1. EuSi2 [P4132]: DFT (PBEsol) mean atomic volume 21.1 Å3/atom [measured: EuSi2 (P6/mmm): volume 21.24 Å³/atom (diffraction)]
2. Rb4HgP2 [R-3m]: r2SCAN meta-GGA (remark: doubtful: it includes the strain energy of another functional's geometry) formation energy per atom -0.47 eV/atom
3. NiInSn2 [P-6m2]: DFT (PBEsol) formation energy per atom -0.09 eV/atom
4. BaIn4Si3 [P4/mmm], uniaxial strain ∥ [100]: +0.8%: PET-MAD-S 1.6 (machine-learned potential) E_strained − E_unstrained 0.062 meV per atom, σ (uniaxial, tension positive) 0.162 GPa
5. NiO, free-standing 2D crystal, at the lattice parameters of SnO: DFT-LDA net magnetic moment μ 0.08 μB per atom
6. SnMoSe4 [P-6m2]: LAK average DOS within approximately ±0.2 eV of the Fermi level 0.175 states/eV per atom
7. stishovite (SiO2) [P4_2/mnm], at 4 GPa: r2SCAN meta-GGA mean atomic volume 7.7 Å3/atom [measured: SiO2 (P42/mnm) at ambient pressure: volume 7.77 Å³/atom (diffraction)]
8. Ru4Ge3C [R3], +1.5% strain along [0001], no Poisson relaxation: DFT (PBE) lowest optical-branch frequency at the BZ center (negative for an imaginary mode) 114.7 cm^-1
9. Nb2RuCo [P4/mmm]: MACE-MPA-0 (machine-learned potential) (remark: not the ground state) B0 201 GPa
10. CaGe6N8 [Imm2]: HSE06@PBE calculated band gap Eg 4.25 eV
11. TaNb2W3C5 [Cm], -2% biaxial strain in the (010) plane: r2SCAN meta-GGA average DOS within approximately ±0.4 eV of the Fermi level 0.363 states/eV per atom, E_strained − E_unstrained 17.18 meV per atom, mean in-plane stress (negative in compression) -12.09 GPa
12. ordered HfSe1.5S0.5, free-standing 2D crystal: DFT (PBEsol) electron affinity χ 5.12 eV
13. YPb2Ge2 [P-3m1]: PET-MAD-S 1.6 (machine-learned potential) mean atomic volume 28.6 Å3/atom
14. Ge2SiN4 [Cc], (001)-plane biaxial strain: +1.2%: DFT (PBEsol) E_strained − E_unstrained 4.241 meV per atom, mean in-plane stress (negative in compression) 5.285 GPa
15. Ta3WC4 [P-1], C2/m order with 42% unlike pairs: PW91 average DOS within approximately ±0.4 eV of the Fermi level 0.324 states/eV per atom
16. Ti3VO8 [C2/m]: DFT (PBEsol) maximum spin magnetic moment on a single atom 0.673 μB
17. GeSb2S2Te2 [R3m]: rev-vdW-DF2 lattice parameter along the a axis 4.072 angstrom, c-axis length 38.42 angstrom, ρ_calc 5.737 g/cc, average nearest-neighbor distance ⟨dNN⟩ 2.819 angstrom
18. Ni2Zn3Si [Fd-3m]: DFT (PBE) mean atomic volume 12.9 Å3/atom
19. ordered W0.5Mo0.5Te2, free-standing 2D crystal: RPBE calculated band gap Eg 1.01 eV
20. ordered PbGe0.5Si2.5 [Cm], -3% strain along [010], no Poisson relaxation: r2SCAN+rVV10 calculated band gap Eg 0.00 eV
21. MoC [P63/mmc], on the lattice of MoN: DFT (PBE) average DOS within approximately ±0.2 eV of the Fermi level 0.368 states/eV per atom, average Fermi velocity 3.914 10⁵ m/s
22. Cd5SeTe4 [R3m]: PET-OMAD-S (machine-learned potential) mean atomic volume 33.0 Å3/atom
23. ordered PbSe0.5Te0.5 [P3m1]: DFT (PBE) formation energy per atom -0.37 eV/atom
24. HgTe [F-43m]: DFT (PBE) lattice parameter along the a axis 6.656 angstrom, ρ_calc 7.392 g/cc, average nearest-neighbor distance ⟨dNN⟩ 2.882 angstrom, shortest Te nearest-neighbour distance 2.882 angstrom, maximum distance from Te to its first-shell neighbors 2.882 angstrom [measured: a = 6.463 Å (zincblende, 300 K), density 8.17 g/cm³]